Task: estimate the PBEsol result for bcc Fe in Im-3m.
Answer: density of states within about 0.2 eV of the Fermi level 0.972 states/eV per atom, mean Fermi velocity 3.924 10⁵ m/s, spin polarisation near the Fermi level 46.52 % and largest spin moment on one atom 2.244 μB
In experiments on it, the ordered moment is 2.18 μB (for Fe, spin moment, 3d plus 4s, neutron diffraction).

Task: estimate the PBEsol result for PbSi9 in I-4.
Answer: hole mass (harmonic mean over directions) 0.196 m_e

Q: What does PBE give for MnPtAl4 in I4/mmm?
A: The density is 5.908 g/cm³, the mean distance to the nearest neighbour is 2.541 Å, the lattice constant a is 6.025 Å, the lattice constant c is 5.543 Å and the mean distance from the Pt site to its 10 nearest neighbours is 2.587 Å.

Task: estimate the PET-OMat-S (machine-learned potential) result for GaAl2As3 in Imm2.
Answer: volume 23.6 Å³/atom

Q: What does r²SCAN give for EuSrO2 in P4/mmm (remark: doubtful: it includes the strain energy of another functional's geometry)?
A: The energy relative to the P2/m order is 2.145 meV/atom.

Q: What does PBE give for ordered Mg0.75Cd0.125Zn0.125O in C2/m?
A: The mean electron effective mass is 0.33 m_e.

Q: What does LDA give for FeSe in P63mc (remark: doubtful: it includes the strain energy of another functional's geometry)?
A: The energy relative to the P4/nmm structure is 339.4 meV/atom.

Task: estimate the PET-OMat-S (machine-learned potential) result for ordered PdTeSe0.5S0.5 in P3m1 (P3m1-type order, 12% pairs of dissimilar atoms) (remark: doubtful: it includes the strain energy of another functional's geometry).
Answer: energy relative to the P3m1 order with 50% unlike pairs 21.05 meV/atom

Task: estimate the vdW-DF2 result for Sb2Te3 in R-3m (remark: without LO-TO splitting).
Answer: highest zone-center phonon frequency 149 cm-1
Measurements on it find a highest zone-centre phonon of 165 cm⁻¹ (rhombohedral, Raman spectroscopy).

Task: estimate the GFN1-xTB (tight binding) result for B8 AlAs (remark: doubtful: it relaxed to a cell whose proportions differ from the given one's by over 8%).
Answer: bulk modulus 85 GPa
As measured, it has a bulk modulus of 73 GPa (NiAs type, high-pressure phase, extrapolated to zero pressure, EDXD).

Q: What does PBE give for Al3PAs2 in Imm2?
A: The lowest optical phonon at the zone centre (negative if imaginary) is 96.06 cm⁻¹.

Task: estimate the PBEsol result for ordered NiZnSb0.5As0.5 in P4mm (uniaxial [001] strain of -1%).
Answer: lattice constant a 3.581 Å, lattice constant c 6.800 Å, density 8.469 g/cm³, mean distance to the nearest neighbour 2.522 Å, shortest distance from As to its first shell of neighbours 2.536 Å and longest distance from As to its first shell of neighbours 2.607 Å

Task: estimate the PBE result for HfZr2S6 in P-3m1 (remark: doubtful: it includes the strain energy of another functional's geometry).
Answer: formation energy -1.32 eV/atom

Q: What does PBEsol give for LiAlPI in P63mc (remark: doubtful)?
A: The density of states within about 0.2 eV of the Fermi level is 0.156 states/eV per atom.

Task: estimate the HSEsol result for NaTaO3 in R3c.
Answer: calculated band gap 4.27 eV
Experiment gives NaTaO3 (orthorhombic perovskite, Pnma) a band gap of 4.0 eV.

Q: What does PET-MAD-S 1.6 (machine-learned potential) give for Au3In in P-3m1 (remark: doubtful: it relaxed to a cell whose proportions differ from the given one's by over 8%)?
A: The volume is 19.5 Å³/atom.
In experiments on Au3In (Pmmn), the volume is 17.98 Å³/atom (diffraction).

Task: estimate the HSE06@PBE result for anti-Ruddlesden-Popper Sr4Sb2O (shear strain of +4.5% between the [100] and [001] directions).
Answer: calculated smallest direct gap 1.752 eV

Task: estimate the PBE result for a sheet of MoSSe (+2.4% uniaxial strain along the shortest lattice vector).
Answer: calculated smallest direct gap 1.475 eV

Q: What does r2SCAN+D3(BJ) give for Bi4As in I4/mmm (remark: doubtful)?
A: The density of states within about 0.2 eV of the Fermi level is 0.611 states/eV per atom.

Task: estimate the PBEsol result for Y3In2Al3N8 in Cm.
Answer: hole mass (harmonic mean over directions) 0.729 m_e

Q: What does PET-OMAD-S (machine-learned potential) give for CuPt-ordered InGaAs2 in R3m (-1% biaxial strain in the (0001) plane)?
A: The energy relative to the unstrained cell is 2.009 meV/atom and the mean in-plane stress, positive in tension is -1.248 GPa.

Task: estimate the revPBE result for CrTaC2 in P4/mmm.
Answer: bulk modulus 263 GPa

Task: estimate the LDA result for Y3InN4 in R-3m (-2.4% uniaxial strain along [0001]).
Answer: calculated band gap 0.82 eV

Task: estimate the r²SCAN result for HgMnS2 in P3m1 (at the lattice parameters of HgZnS2).
Answer: largest spin moment on one atom 4.303 μB

Task: estimate the PBE+D3(BJ) result for NbMoS4 in P-6m2 (uniaxial [11-20] strain of +1.5%, laterally clamped).
Answer: density of states within about 0.2 eV of the Fermi level 0.439 states/eV per atom, energy relative to the unstrained cell 2.216 meV/atom and uniaxial stress, positive in tension 2.910 GPa

Q: What does PET-OMAD-S (machine-learned potential) give for CoNiAl2 in P4/mmm (+2.4% (100) biaxial strain)?
A: The energy relative to the unstrained cell is 9.849 meV/atom and the mean in-plane stress, positive in tension is 5.686 GPa.

Task: estimate the PBE result for MnP-type CrP in Pnma (-4.5% (100) biaxial strain).
Answer: volume 11.5 Å³/atom
As measured, unstrained CrP (Pnma) has a volume of 12.47 Å³/atom (diffraction).

Q: What does r²SCAN give for GaSc5N6 in Amm2 (-1% (001) biaxial strain)?
A: The hole mass (harmonic mean over directions) is 0.389 m_e, the energy relative to the unstrained cell is 2.319 meV/atom and the mean in-plane stress, positive in tension is -2.624 GPa.

Task: estimate the LDA+U result for ordered Sr0.5Ca0.5HfO3 in P4/mmm.
Answer: calculated band gap 3.50 eV

Task: estimate the PBEsol result for ordered Ta0.5Nb0.5Co2 in R-3m (AFM, alternating (11-20) planes).
Answer: volume 12.3 Å³/atom

Task: estimate the PET-MAD-S 1.6 (machine-learned potential) result for TiNbCuAl5 in P4/mmm (+2% (001) biaxial strain).
Answer: volume 15.8 Å³/atom

Task: estimate the HSE06 result for BiScO3 in R3c (-1.5% biaxial strain in the (0001) plane, other dimensions held).
Answer: calculated band gap 4.20 eV